According to MACE-MPA-0 (machine-learned potential), tetragonal CoMoSi₂Zr in No. 119 (+1% (001) biaxial strain) has a volume of 15.4 Å³ per atom.

According to GGA-PBE, trigonal AuSeTeTl in No. 156 (pressurized to 2 GPa) has a volume of 31.1 Å³ per atom.

Measurements on CuGaSe2 (I-42d) find a volume of 21.76 Å³/atom (293 K, diffraction). According to PET-OMat-S (machine-learned potential), CuGaSe2 in P4/mmm has a volume of 18.7 Å³ per atom.

Experimentally, unstrained B4Fe (Pnnm) has a volume of 7.28 Å³/atom (diffraction). According to GGA-PBEsol, orthorhombic B₄Fe in No. 58 (-0.8% (100) biaxial strain) has a volume of 7.0 Å³ per atom.

Experiment gives unstrained NZr (Fm-3m) a volume of 11.99 Å³/atom (diffraction). At the PET-MAD-S 1.6 (machine-learned potential) level, rock-salt NZr in No. 225 (uniaxially strained by +1% along [001]) shows a volume of 12.3 Å³ per atom.

At the PET-OMat-S+D3(BJ) (machine-learned potential) level, GaAl6As6Sb in R3m shows a volume of 23.6 Å³ per atom.

According to r2SCAN+rVV10, monoclinic Ge₄STe₃ in No. 6 has a volume of 26.0 Å³ per atom.

When BiI (C2/m) is measured, the volume is 39.78 Å³/atom (diffraction). According to r2SCAN+rVV10, cubic BiI in No. 225 has a volume of 37.0 Å³ per atom.

According to GGA-PBE, trigonal AlAs₄Ga₃ in No. 156 (uniaxially strained by +1.5% along [0001]) has a volume of 23.9 Å³ per atom.

Measurements on unstrained BP (F-43m) find a volume of 11.68 Å³/atom (diffraction). At the vdW-DF-cx level, hexagonal BP in No. 194 (uniaxially strained by +1% along [11̄00]) shows a volume of 15.9 Å³ per atom.

At the GGA-PBEsol level, orthorhombic HfO₆Sr₂Ti in No. 25 shows a volume of 12.9 Å³ per atom.

At the SevenNet-0 (machine-learned potential) level, hexagonal AlTi in No. 187 shows a volume of 16.7 Å³ per atom.